When monoclinic Sm2(O2)(SeO3)2·2H2O (P2_1/c) is calculated with r²SCAN+rVV10, the bulk modulus B is 35 GPa.
When spinel MgIn2O4(310) is calculated with r2SCAN meta-GGA (remark: may be polar), the γ_surf is 1.45 J m⁻².
When triclinic Cs20BiAs3S16F8 (P1) is calculated with HSEsol, the calculated E_g^dir is 2.48 eV, the calculated electronic band gap E_g with SOC included is 2.52 eV, the ρ_calc is 3.65 g/cm³ and the formation energy with respect to competing phases is 54 meV per atom.
When hexagonal Sc2Ni12P7 (P-6) is calculated with r2SCAN meta-GGA, the formation enthalpy is -0.80 eV atom⁻¹.
We ran r2SCAN meta-GGA on hexagonal CuBe3AlO5(10-10) (P6_3mc) and found that its VBM depth below vacuum is 4.30 eV.
We ran the study of doping limits (r²SCAN+rVV10, against HSE06's band edges) on tetragonal ordered Sn0.125Ge0.5Si0.375 (I-42m) and found that its lowest Fermi level attainable by p-type doping, referenced to the VBM is -1.44 eV and its n-type dopability limit below the conduction-band minimum (CBM) is -0.41 eV.
We ran r²SCAN+rVV10 on In3TiSe3S2 (Pm) (remark: the magnetic order is undecided) and found that its site magnetic moment (max.) is 0.72 μ_B, its J_s is 0.04 T and its absolute DOS spin polarization at E_F is 62 %.
When tetragonal Ce3Pd2O8 (I4/mmm) is calculated with r2SCAN meta-GGA, the elastic shear modulus is 57 GPa and the Young's modulus is 153 GPa.
We ran r2SCAN meta-GGA on tetragonal Cs3P7 (P4_1) and found that its elastic shear modulus is 5 GPa and its Young's modulus is 14 GPa.
When tetragonal Cs2MgF4 (I4/mmm) is calculated with r2SCAN meta-GGA, the formation enthalpy is -3.34 eV atom⁻¹.
In the lab, GaTe (C2/m) shows a volume of 29.94 Å³/atom (diffraction). We ran HSE06+D3 on h-GaTe and found that its cell volume per atom is 28.8 A^3/atom.
In the lab, ZnSeO3 (β) shows a formation enthalpy of -652.7 kJ/mol (298 K, approximate, derived from dissolution enthalpy, acid solution calorimetry). We ran HSE06 hybrid DFT on orthorhombic ZnSeO3 (Pnma) and found that its formation enthalpy is -1.05 eV atom⁻¹.
We ran DFT (PBEsol) on C15 HfW2(210) (Fd-3m) and found that its γ_surf is 3.45 J m⁻².
We ran r2SCAN meta-GGA on interstitial H in Ni8Zn3Si13 (F-43m) and found that its H binding energy (one added atom) is -1.02 eV, its relaxation volume Ω_rel of an interstitial hydrogen atom is 3.3 Å³ and its change in total magnetic moment of the cell on adding one H atom is 0.00 μ_B.
We ran HSE06 hybrid DFT on Na2Ca(O2)2 (Fddd) and found that its net spin moment is 0.00 μB per atom.
When the (111) surface of La3BiO6 (Ia-3) is calculated with r2SCAN meta-GGA, the VBM depth below vacuum is 4.65 eV.
We ran r²SCAN+rVV10 on trigonal Zn3Se2S(11-20) (P3m1) and found that its VBM depth below vacuum is 6.05 eV.
When tetragonal Y3Sb (P4_2/n) is calculated with DFT (PBEsol), the cell volume per atom is 28.7 A^3/atom.
When CoSi2 (Fm-3m) is measured, the volume is 12.87 Å³/atom (diffraction). When fluorite-type CoSi2 is calculated with r2SCAN meta-GGA, the cell volume per atom is 12.5 A^3/atom.
In the lab, TiO2 (phase not stated) shows a formation enthalpy of -944 kJ/mol (298 K). When monoclinic TiO2 (C2/m) is calculated with r2SCAN meta-GGA, the formation enthalpy is -3.31 eV atom⁻¹.
When orthorhombic GdTiTaO6 (Pnc2) is calculated with r2SCAN meta-GGA, the site magnetic moment (max.) is 6.87 μ_B, the J_s is 0.00 T and the ferromagnetic stabilization energy relative to the lowest competing magnetic order is -1 meV per magnetic atom.
When SmOCl (P4/nmm) is calculated with DD-r²SCANH (remark: 4f levels left out), the DD-r²SCANH E_g(min. direct) − E_g(fundamental) is 0.00 eV.
We ran r²SCAN+rVV10 on triclinic GdFeIn12Se21 (P1) and found that its calculated band gap is 0.91 eV.
We ran HSE06 hybrid DFT on triclinic KSr4GdYAl(BO3)6 (P1) and found that its calculated E_g^dir is 6.74 eV.
When trigonal Hf2TiNb4C5 (P-3m1) is calculated with r2SCAN meta-GGA, the net spin moment is 0.00 μB per atom.
When orthorhombic Mg2Sc2O5 (Pbam) is calculated with r2SCAN meta-GGA, the net spin moment is 0.00 μB per atom.
We ran HSEsol on monoclinic Cu2ZnSnTeSe3 (Cm) and found that its cell volume per atom is 23.9 A^3/atom.
When tetragonal Ba5Ni2Bi (I4/mcm) is calculated with r2SCAN meta-GGA, the elastic shear modulus is 8 GPa and the Young's modulus is 21 GPa.
When tetragonal Cu11Hg4Ge5Te20 (I-42m) is calculated with r2SCAN meta-GGA, the ρ_calc is 6.51 g/cm³, the formation energy with respect to competing phases is 5 meV per atom, the cohesive energy of the solid is 2.88 eV atom⁻¹ and the Fermi-level density of states is 0.16 per eV per atom.
We ran r2SCAN meta-GGA on the (001) surface of La2TiVO6 (P21/c) and found that its γ_surf is 1.29 J m⁻².
We ran r2SCAN meta-GGA on monoclinic ordered Sc0.25Ga0.75N (Cm) and found that its formation enthalpy is -0.90 eV atom⁻¹.
When triclinic BiNb3O10 (P-1) is calculated with r²SCANh, the formation enthalpy is -2.34 eV atom⁻¹.